Calculated properties

LiAgIn2Se3S [P1] / DFT (PBEsol) / aggregate compressional wave velocity VP 3.523 km/s / transverse wave speed cT in a polycrystalline solid 1.696 km/s / θD from the mean sound velocity 192.6 K
LiSrZnF6 [P312], +1.5% biaxial strain in the (0001) plane / HISS (remark: without LO-TO splitting) / highest-frequency Γ mode without LO–TO splitting 442 cm^-1
WTa3C4 [Amm2] / HSE06 hybrid DFT / DOS within ~0.2 eV of EF 0.350 states/eV per atom
YZr2Au [P4mm], on the lattice of YZr2Ni / DFT (PBEsol) / 300 K lattice-scattering resistivity in the basal plane 49.60 micro-ohm cm / ρph(300 K) along c 59.08 micro-ohm cm / e-ph coupling constant 0.778 / electron mean free path at 300 K 2.833 nm
AgHg2GaS4 [I-42m] / r2SCAN meta-GGA / density 6.186 g/cc / ⟨dNN⟩ 2.392 angstrom / lattice constant a 5.841 angstrom / length of lattice vector c 11.13 angstrom / mean separation ⟨d⟩ between sulfur and its 4 closest neighbors 2.495 angstrom
CsNaCrCl6 [P312] / LDA+U / calculated bandgap energy 0.00 eV
ordered HgS0.6Te0.4 [I-4m2] / r2SCAN meta-GGA / cell volume per atom 29.6 Å³/atom
TiIrCoGe [I-4m2], +2% uniaxial strain along [001], other dimensions held / SG4 / energy relative to the unstrained structure 5.622 meV atom⁻¹ / stress along the uniaxial loading direction (positive for tension) 7.043 GPa
MgLaGe2 [P4/mmm] / SCAN / cell volume per atom 22.6 Å³/atom
InGa2TeSe2 [P3m1] / r²SCAN+D3(BJ) / cell volume per atom 28.1 Å³/atom
ordered Ta5Mo0.5W0.5 [C2/m], +1.5% biaxial strain in the (001) plane / r2SCAN meta-GGA / longest Mo–neighbour distance in the first coordination sphere 2.898 angstrom / strain along the (001) plane normal -1.766 %
GaAl2P2Sb [I-4m2], +2% biaxial strain in the (001) plane / r2SCAN meta-GGA / lowest ω_opt(Γ) (< 0 if imaginary) 80.65 cm^-1 / average lattice thermal conductivity at 300 K 29.50 W/m-K / in-plane (⊥ c) lattice thermal conductivity at 300 K 34.91 W/m-K / direction-averaged lattice contribution to the thermal conductivity at 300 K with every element isotopically pure 30.43 W/m-K
PtPdNi2Si2 [P4mm] / DFT (PBEsol) / formation energy from the elements -0.72 eV/atom
CaHgZn2Te4 [I-4] / r2SCAN meta-GGA / electron effective mass m* 0.13 m₀
Nb4SnC2P [P-6m2], on the lattice of Nb4GaC2P / HISS / DOS within ~0.2 eV of EF 0.302 states/eV per atom
vacancy-ordered double perovskite cesium platinum iodide / DFT (PBEsol) / lowest ω_opt(Γ) (< 0 if imaginary) 23.70 cm^-1
V3Hg [Pm-3n] / HISS / DOS within ~0.2 eV of EF 0.422 states/eV per atom / DOS spin polarization near EF 23.21 % / max. atomic spin moment ms 1.817 μ_B
PtAu [R-3m] / HISS / calculated bandgap energy 0.00 eV [experimental value: Au0.5Pt0.5 (alloy): band gap 0 eV (metallic, no gap)]
CoZnI3Br [P1] / r²SCAN+D3(BJ) (remark: without LO-TO splitting) / highest-frequency Γ mode without LO–TO splitting 242 cm^-1
wolframite-type nickel tungstate / AM05 (remark: not the ground state) / max. atomic spin moment ms 1.517 μ_B [experimental value: ordered moment 2.25 μB (single crystal, for Ni, single-crystal neutron diffraction)]
BaSr2AlO [P4/mmm] / r2SCAN meta-GGA / formation energy from the elements -1.23 eV/atom
Mo3Cr5 [P4/mmm] / HSE06 hybrid DFT / formation energy from the elements 0.71 eV/atom
ordered K0.5Na0.5ZrO3 [Cm] / rev-vdW-DF2 / cell volume per atom 14.1 Å³/atom
Pd2InHf [P4/mmm], on the lattice of Pd2InAl / HSE06 hybrid DFT (remark: without LO-TO splitting) / highest-frequency Γ mode without LO–TO splitting 183 cm^-1
W2VSi2Ge [Cmmm] / DFT (PBEsol) / cell volume per atom 14.1 Å³/atom
SrCaHf2O6 [Imm2] / DFT-LDA (remark: doubtful: it includes the strain energy of another functional's geometry) / formation energy from the elements -3.80 eV/atom
RuPt3 [Pmmm], on the lattice of RuIr3 / BEEF-vdW (remark: doubtful) / average band velocity magnitude at EF 3.374 10⁵ m/s
PbMn2O6 [P-31m] / SevenNet-l3i5 (machine-learned potential) (remark: not the ground state) / lowest ω_opt(Γ) (< 0 if imaginary) 127.7 cm^-1
KLiMgTe2 [Cm] / DFT (PBEsol) / cell volume per atom 30.8 Å³/atom
Fe2Co [I4/mmm], at 4 GPa / HSE06 hybrid DFT (remark: without LO-TO splitting) / highest-frequency Γ mode without LO–TO splitting 331 cm^-1
IrNi [P4/mmm] / HSE03 / DOS within ~0.2 eV of EF 0.754 states/eV per atom / average band velocity magnitude at EF 6.048 10⁵ m/s
Ca2IrH5 [I4mm] / r2SCAN meta-GGA (remark: without LO-TO splitting) / highest-frequency Γ mode without LO–TO splitting 2037 cm^-1